Computed values

β-quartz GeO₂ [P6₂22, no. 180], at 12 GPa by HSE06@PBE => theoretical Eg (direct) 5.392 eV; vs lab value: GeO2 (rutile, P42/mnm) at ambient pressure: optical gap = 5.35 eV (direct-allowed transition)
rhombohedral tantalum niobium carbide Ta₅Nb₃C₈ [R3m, no. 160], [0001] axis strained uniaxially by -0.75% by DFT-PBE => atomic volume 11 Å3/atom
trigonal cadmium zinc selenide CdZnSe₂ [P3m1, no. 156] by B3LYP => theoretical energy band gap 1.9 eV; vs lab value: CdZnSe2 (alloy, F-43m): band gap = 2.1 eV (experimental value quoted from Adachi's 2009 compilation)
orthorhombic zinc chromium telluride ZnCrTe₂ [Pmmm, no. 47] by DFT-PBE (remark: not the ground state) => N(E) within ~0.4 eV of EF 0.544 states/eV per atom, largest local spin magnetic moment μ_spin 3.977 μ_B
Sn₃ICl₅, free-standing 2D crystal by DFT-PBEsol => directionally averaged hole effective mass (harmonic mean) 1.773 m_e
rhombohedral tungsten oxide WO₂ [R3m, no. 160] by HSE06@PBE => theoretical Eg (direct) 2.236 eV
Ag2CdSn [P3m1] by MACE-MPA-0 (machine-learned potential) => softest optical mode frequency at q = 0 (negative if unstable) 27.38 cm-1
trigonal GaAlPSb [P3m1, no. 156] by PET-MAD-S 1.6 (machine-learned potential) (remark: without LO-TO splitting) => highest optical phonon frequency at Γ 413 cm-1
hexagonal hafnium manganese iridium boride HfMnIr₂B₂ [P6̄2m, no. 189] by DFT-PBE => total magnetic moment per atom 0.3 Bohr magnetons per atom
Sc2LuAlO6 [P-6m2] by r²SCAN0 => theoretical energy band gap 6.4 eV
Ti2NBr [P-6m2] by PET-OMat-S (machine-learned potential) => atomic volume 14 Å3/atom
antiperovskite Ti₃AlN by MACE-MPA-0 (machine-learned potential) => enthalpy of formation -1.0 eV atom⁻¹
omeiite (OsAs₂) [Pnnm, no. 58], (010) in-plane biaxial strain of +0.5% by HSE06@PBE => theoretical Eg (direct) 1.531 eV
orthorhombic bismuth tantalum oxide BiTaO₄ [Cmmm, no. 65], starting from the P2/m structure by MACE-MPA-0 (machine-learned potential) => atomic volume 15 Å3/atom; vs lab value: BiTaO4 (Pnna): volume = 13.72 Å³/atom (diffraction)
monoclinic lead manganese sulfide Pb₂MnS₃ [C2/m, no. 12], (100) in-plane biaxial strain of +0.8% by DFT-PBEsol => largest local spin magnetic moment μ_spin 4.170 μ_B, strain-induced change in total energy 0.784 meV/atom, average in-plane stress (tensile positive) 0.715 GPa
hexagonal Ca₃Ag₃SbPAs [P6̄, no. 174], (0001) in-plane biaxial strain of -0.5% by SevenNet-0 (machine-learned potential) => strain-induced change in total energy 0.261 meV/atom, average in-plane stress (tensile positive) -0.374 GPa
trigonal MgGe₂ZrO₅ [P3m1, no. 156], (0001) in-plane biaxial strain of +1.5% by r²SCAN+rVV10 => atomic volume 15 Å3/atom
trigonal titanium niobium aluminum carbide TiNbAlC [P3̄m1, no. 164], (0001) in-plane biaxial strain of +1.5% by RPBE => N(E) within ~0.2 eV of EF 0.325 states/eV per atom
monoclinic InGaPSb [Pm, no. 6] by PET-OMAD-S (machine-learned potential) => atomic volume 27 Å3/atom
tetragonal indium niobium oxide InNbO₄ [P4̄m2, no. 115] by MS2 (remark: doubtful: it includes the strain energy of another functional's geometry) => enthalpy of formation -2.2 eV atom⁻¹
indium gallium oxide InGaO₂, free-standing 2D crystal by SevenNet-l3i5 (machine-learned potential) => mean in-plane stiffness (2D Young's modulus) 59.79 N/m
Cu6SbAsSe8 [Amm2], +0.75% biaxial strain in the (001) plane by DFT (r2SCAN) => atomic volume 22 Å3/atom
monoclinic titanium molybdenum carbide TiMo₃C₄ [C2/m, no. 12], (001) in-plane biaxial strain of -1% by PET-OMAD-S (machine-learned potential) => strain-induced change in total energy 3.778 meV/atom, average in-plane stress (tensile positive) -6.059 GPa
orthorhombic scandium yttrium aluminum oxide ScYAl₂O₆ [Imm2, no. 44] by MACE-MPA-0+D3(BJ) (machine-learned potential) => atomic volume 10 Å3/atom
tetragonal LuPb₂AsO₆ [P4/mmm, no. 123] by DFT (r2SCAN) => density ρ 9.344 g/cm^3, mean NN distance 2.117 Å, cell parameter a 4.158 Å, unit-cell parameter c 7.814 Å, average distance from the As site to its 2 nearest neighbors 1.708 Å
orthorhombic palladium niobium selenide Pd₃Nb₂Se₈ [Pbam, no. 55], (010) in-plane biaxial strain of -2.4% by MACE-MPA-0+D3(BJ) (machine-learned potential) => atomic volume 21 Å3/atom
TiRuO3 [R3c] by r²SCANh => theoretical Eg (direct) 1.260 eV
orthorhombic strontium hafnium titanium oxide Sr₂HfTiO₆ [Amm2, no. 38], input structure: Amm2 (No. 38) by DFT-PBEsol (remark: doubtful) => directionally averaged hole effective mass (harmonic mean) 1.413 m_e
tetragonal ZrOS [P4/nmm, no. 129], (001) in-plane biaxial strain of +0.75% by DFT-PBE => directionally averaged hole effective mass (harmonic mean) 0.474 m_e, strain-induced change in total energy 1.446 meV/atom, average in-plane stress (tensile positive) 2.324 GPa
orthorhombic SnGe₂Te₃ [Immm, no. 71] by WC => enthalpy of formation -0.2 eV atom⁻¹
trigonal magnesium zinc selenide MgZnSe₂ [P3m1, no. 156] by DFT (LDA) => conduction-band effective mass 0.13 m_e
tetragonal aluminum niobium oxide AlNbO₄ [P4̄m2, no. 115] by HSEsol => theoretical Eg (direct) 3.543 eV